DFT results

Q: What does WC give for AsCuS2 [P3m1]?
A: The directional harmonic mean hole mass ⟨1/mh*⟩⁻¹ is 0.323 m₀, the GH is 32.99 GPa, the polycrystalline Young's modulus (Hill) is 88.30 GPa, the elastic stiffness c11 is 143.9 GPa and the elastic stiffness c12 is 56.76 GPa.

Q: What does DFT (PBEsol) give for MnFeCo2Ni4 [C2/m] (-3.6% uniaxial strain along [001])?
A: The N(E) within ~0.2 eV of EF is 1.056 states/eV per atom, the spin polarisation in the vicinity of the Fermi level is -11.39 %, the largest on-site spin moment is 2.746 μ_B and the σ_uniaxial (tensile > 0) is -12.38 GPa.

Task: estimate the DFT (PBEsol) result for ScGaGe (scandium gallium germanide) [P63/mmc].
Answer: N(E) within ~0.2 eV of EF 0.547 states/eV per atom

Task: estimate the DFT (PBE) result for CuGaS2 (copper gallium sulfide) [P3m1].
Answer: N(E) within ~0.2 eV of EF 0.148 states/eV per atom and Fermi-surface average of vF 2.415 10⁵ m/s

Task: estimate the DFT-LDA result for In2GaAlS6 (indium gallium aluminum sulfide) [Cm].
Answer: directional harmonic mean hole mass ⟨1/mh*⟩⁻¹ 0.962 m₀

Task: estimate the RPBE result for a nanosheet of NbMoS4 (niobium molybdenum sulfide).
Answer: formation energy -0.9 eV/atom

Q: What does DFT (PBEsol) give for NaLaZr2O6 (sodium lanthanum zirconium oxide) [P4/mmm] (remark: doubtful)?
A: The directional harmonic mean hole mass ⟨1/mh*⟩⁻¹ is 1.418 m₀.

Task: estimate the DFT (PBE) result for Ca4Sc2Mn2O11 (calcium scandium manganese oxide) [P4/mmm] (lattice parameters set to Ca4Al2Mn2O11 values).
Answer: magnetic moment per atom 0.3 Bohr magnetons per atom

Q: What does DFT (r2SCAN) give for Sr2RuBiO6 [P4/mmm]?
A: The magnetic moment per atom is 0.2 Bohr magnetons per atom.

Q: What does PW91 give for In3GaP4 (indium gallium phosphide) [Pmmm]?
A: The N(E) within ~0.2 eV of EF is 0.358 states/eV per atom.

Q: What does PBE+D3(BJ) give for TaSbI [P3m1] (on the lattice of TaAsI)?
A: The mean distance to the closest neighbouring atom is 2.763 Å and the mean distance between the antimony site and the 3 closest atoms is 2.747 Å.

Task: estimate the DFT (r2SCAN) result for PbTiO3 (lead titanium oxide) [Amm2] (lattice parameters set to PbZrO3 values).
Answer: me* 1.37 m₀

Q: What does DFT (r2SCAN) give for Cs2TeCl3I3 [R3m]?
A: The directional harmonic mean hole mass ⟨1/mh*⟩⁻¹ is 1.468 m₀.

Q: What does DFT (PBE) give for HfZr3O8 (hafnium zirconium oxide) [P-4m2]?
A: The calculated Eg (direct) is 4.224 eV.

Q: What does DFT (PBEsol) give for a sheet of Ge2PBr (+2% biaxial strain in its plane)?
A: The electron affinity χ is 4.5 eV.

Q: What does DFT (PBE) give for NiAgRu2 intermetallic [P4mm] (lattice parameters set to NiAgCu2 values)?
A: The in-plane ρλ product is 4.837 10⁻¹⁶ Ω m² and the ρλ along the c-axis is 11.39 10⁻¹⁶ Ω m².

Task: estimate the DFT (PBE) result for Zn2SeTe [P-4m2] (+2% strain applied along the [110] axis).
Answer: lattice parameter a 4.250 Å, length of lattice vector c 5.905 Å, calculated density 5.254 g cm⁻³, mean distance to the closest neighbouring atom 2.559 Å, minimum first-shell coordination distance d_min of Te 2.648 Å and longest Te bond length in the first coordination shell 2.648 Å

Task: estimate the SevenNet-0+D3(BJ) (machine-learned potential) result for KLiNb2O6 (potassium lithium niobium oxide) [R3].
Answer: formation energy -2.5 eV/atom

Q: What does DFT (r2SCAN) give for In2GaAl2P5 (indium gallium aluminum phosphide) [R3m]?
A: The static relative permittivity is 11.

Task: estimate the HSE06@PBE result for HfZrO4 [P-4m2] (at 12 GPa).
Answer: calculated E_gap 6.2 eV

Q: What does PBE+D3(BJ) give for NbWS4 (niobium tungsten sulfide) [P-6m2] ((0001) biaxial strain, ε = +3%) (remark: without LO-TO splitting)?
A: The highest Γ-point phonon frequency is 407 1/cm.

Task: estimate the DFT (PBEsol) result for NbAlMo intermetallic [P3m1].
Answer: N(E) within ~0.2 eV of EF 0.548 states/eV per atom and Fermi-surface average of vF 4.080 10⁵ m/s

Q: What does PW91 give for NaBiTi2O6 (sodium bismuth titanium oxide) [P4mm] ((001) biaxial strain, ε = +1.5%)?
A: The calculated Eg (direct) is 2.289 eV.
Experimentally, unstrained NaBiTi2O6 (alloy, R3c) has a band gap of 3.26 eV (diffuse reflectance).

Q: What does DFT-LDA give for Pb2ZrTiO6 [Pmm2] (+1.2% biaxial strain in the (010) plane)?
A: The volume is 13 Å³/atom.